DFT results

## PbSrInSbO6 [F-43m]
PBEsol results
lowest optical phonon at the zone centre (negative if imaginary): -181.0 cm⁻¹
mean electronic relative permittivity: 5.237
long-wavelength refractive index (mean over directions): 2.288
birefringence (extraordinary less ordinary index): 0.000

## C14H26NiO6 [P-1]
rVV10 results
formation energy: -0.42 eV/atom

## PdPt3S8 [R-3m]
r²SCAN+D3(BJ) results
mean electron effective mass: 0.37 m_e

## C16H12O2S9 [P-1]
MACE-MPA-0+D3(BJ) (machine-learned potential) results
volume: 13.2 Å³/atom
measured: volume 12.78 Å³/atom (150 K, diffraction)